First-principles data

| compound | symmetry | case | method | remark | result | experimental value |
|---|---|---|---|---|---|---|
| ordered GeS₀.₅Se₀.₂₅Te₀.₂₅ | Pm, No. 6 | - | DFT-LDA | - | formation enthalpy -0.2 eV/atom | - |
| ordered Sc₀.₅Ga₀.₅N | R3̄m, No. 166 | - | GGA-PBEsol | - | calculated bandgap 0.7 eV | - |
| ordered MoS₁.₅Se₀.₂₅Te₀.₂₅ | Pm, No. 6 | under an applied pressure of 8 GPa | GFN1-xTB (tight binding) | - | calculated bandgap 0.8 eV | - |
| SnSrS₃ | R3m, No. 160 | - | GLLB-SC | - | calculated bandgap 0.8 eV | - |
| ZrSe₂ | I4₁/amd, No. 141 | - | SevenNet-0 (machine-learned potential) | doubtful: it includes the strain energy of another functional's geometry | relative energy E_rel (reference: P42/nmc structure) -12.67 meV per atom | - |
| Ga7N3As3Bi | R3m | - | GGA-PBE | - | DOS near EF (about ±0.4 eV) 0.195 states/eV per atom | - |
| cubic GaP | - | ε_biax = +2% in the (110) plane | PW91 | - | volume 22 Å³/atom | unstrained GaP (F-43m): volume = 20.24 Å³/atom (diffraction) |
| PdCoMn₂ | P4/mmm, No. 123 | - | revPBE | - | DOS near EF (about ±0.2 eV) 0.464 states/eV per atom; average Fermi velocity 3.728 10⁵ m/s; DOS spin polarization near EF 55.17 %; largest single-site spin moment (m_max) 3.515 μ_B | - |
| LaPTe₃ | P2₁/m, No. 11 | - | GGA-PBE | - | volume 30 Å³/atom | - |
| CdMnTe2 | R3m | at 1.5 GPa | PET-OMat-S (machine-learned potential) | - | enthalpy difference with respect to the P3m1 structure -0.300 meV per atom | - |
| Ba2ZrTiO6 | P4mm | - | GW (G0W0@PBEsol) | - | calculated bandgap 4.0 eV | Ba2ZrTiO6 (alloy, Pm-3m): band gap = 3.3 eV (diffuse reflectance) |
| BiSbSeTe₂ | - | sheet, in-plane uniaxial ε = +1.5%, ⊥ shortest lattice translation | GGA-PBEsol | doubtful | hole effective mass (harmonic mean over directions) 0.476 mₑ | - |